First-principles data

TaWSe3S [Pm], +1.5% biaxial strain in the (001) plane, other dimensions held by LDA => density of states N(E) averaged over approximately EF ± 0.2 eV 0.496 states/eV per atom
GaHf₂Li [Fm-3m] by N12-SX => density of states N(E) averaged over approximately EF ± 0.2 eV 0.369 states/eV per atom, Fermi-surface average of vF 4.747 10⁵ m/s
AuSn₂ [R-3m] by rVV10 => density of states N(E) averaged over approximately EF ± 0.2 eV 0.508 states/eV per atom, Fermi-surface average of vF 9.383 10⁵ m/s
ordered Sn₀.₅Ge₀.₂₅Si₀.₂₅ [Pmm2], -0.75% strain applied along the [010] axis by HSE06 => density of states N(E) averaged over approximately EF ± 0.2 eV 0.016 states/eV per atom
AlCuIrRu [F-43m] by HSE06 => density of states N(E) averaged over approximately EF ± 0.2 eV 0.904 states/eV per atom, Fermi-surface average of vF 4.284 10⁵ m/s
Al₃CuRh₂ [P3m1] by PBEsol => density of states N(E) averaged over approximately EF ± 0.2 eV 0.546 states/eV per atom, isotropic shear modulus μ (Hill approximation) 76.34 GPa, Hill Young's modulus EH 195.7 GPa, C11 247.2 GPa, C12 102.7 GPa, C13 81.53 GPa
Hf2Si [I4/mcm], +2% uniaxial strain along [110], other dimensions held by r2SCAN => density of states N(E) averaged over approximately EF ± 0.2 eV 0.333 states/eV per atom, strain energy per atom 6.162 meV/atom, axial stress under uniaxial loading (tensile positive) 5.240 GPa
AlCuLaSi₂ [I4mm] by HSE06 => density of states N(E) averaged over approximately EF ± 0.2 eV 0.204 states/eV per atom
hexagonal Sb₂Te, +1.5% biaxial strain in (10-10), no Poisson relaxation by vdW-DF-cx => density of states N(E) averaged over approximately EF ± 0.2 eV 0.070 states/eV per atom, strain energy per atom 4.283 meV/atom, mean in-plane normal stress in the tension-positive convention 1.387 GPa
ordered Hf₀.₅Zr₀.₅Se₁.₅Te₀.₅ [P3m1], -1.5% strain applied along the [1-100] axis by PBEsol => density of states N(E) averaged over approximately EF ± 0.2 eV 0.195 states/eV per atom
CuYZn [Cmcm], lattice fixed to that of YPdZn by HISS => density of states N(E) averaged over approximately EF ± 0.2 eV 0.476 states/eV per atom
MoNi [Pmma], lattice fixed to that of MoIr by HSEsol => density of states N(E) averaged over approximately EF ± 0.2 eV 0.657 states/eV per atom, Fermi-surface average of vF 4.001 10⁵ m/s
RuCo2Ag [P3m1], at 9 GPa by optB86b-vdW => density of states N(E) averaged over approximately EF ± 0.2 eV 0.917 states/eV per atom, Fermi-surface average of vF 3.244 10⁵ m/s, spin polarization near the Fermi level -3.18 %, highest spin magnetic moment among all atomic sites 1.626 μB
MnCu4In [F-43m], +3% uniaxial strain along [110] by r2SCAN => density of states N(E) averaged over approximately EF ± 0.2 eV 0.322 states/eV per atom, spin polarization near the Fermi level 22.13 %, highest spin magnetic moment among all atomic sites 4.302 μB, strain energy per atom 4.957 meV/atom, axial stress under uniaxial loading (tensile positive) 3.960 GPa; vs observed: unstrained MnCu4In (P63mc): ordered moment = 4.5 μB (for Mn, at 22 K, by neutron diffraction)
γ'-molybdenum monocarbide, under 12 GPa by HSE06 => density of states N(E) averaged over approximately EF ± 0.2 eV 0.265 states/eV per atom
AuCa₂ [I4/mmm], lattice fixed to that of Ca₂Rh by WC+SOC (remark: doubtful) => density of states N(E) averaged over approximately EF ± 0.2 eV 0.752 states/eV per atom
C₃Si₂Sn₃ [Fmm2], lattice fixed to that of Ge₃Si₂C₃ by r2SCAN+rVV10 => density of states N(E) averaged over approximately EF ± 0.2 eV 0.075 states/eV per atom
YMo5 [P4/mmm], on the lattice of ScMo5 by r2SCAN => density of states N(E) averaged over approximately EF ± 0.2 eV 0.715 states/eV per atom, direction-averaged Drude plasma frequency 6.059 eV, basal-plane Drude plasma energy ħω_p 6.705 eV, c-axis Drude plasma frequency 4.498 eV, (ρλ)_avg over directions 8.296 10⁻¹⁶ Ω m², in-plane ρ0 × λ (⊥ c) 6.684 10⁻¹⁶ Ω m²
BaCaRh2Ge2 [P4mm] by MS1 => density of states N(E) averaged over approximately EF ± 0.2 eV 0.486 states/eV per atom
S₂SbSc [C2/c] by LDA => density of states N(E) averaged over approximately EF ± 0.2 eV 0.166 states/eV per atom
AuLu₃Ni₂ [P4/mmm] by BEEF-vdW => density of states N(E) averaged over approximately EF ± 0.2 eV 0.669 states/eV per atom, isotropic shear modulus μ (Hill approximation) 37.77 GPa, Hill Young's modulus EH 99.29 GPa, C11 133.0 GPa, C12 67.63 GPa, C13 64.43 GPa
AlNi₃Zn₃ [R-3m] by HSE06 (remark: doubtful) => density of states N(E) averaged over approximately EF ± 0.2 eV 0.261 states/eV per atom
PtSrZn [P4/nmm] by r2SCAN => density of states N(E) averaged over approximately EF ± 0.2 eV 0.292 states/eV per atom, direction-averaged Drude plasma frequency 3.332 eV, basal-plane Drude plasma energy ħω_p 3.855 eV, c-axis Drude plasma frequency 1.894 eV, (ρλ)_avg over directions 30.83 10⁻¹⁶ Ω m², in-plane ρ0 × λ (⊥ c) 23.79 10⁻¹⁶ Ω m²
CGaHf₂ [R3m] by LDA => density of states N(E) averaged over approximately EF ± 0.2 eV 0.280 states/eV per atom, Fermi-surface average of vF 5.791 10⁵ m/s, energy per atom referenced to the P63/mmc structure 32.40 meV/atom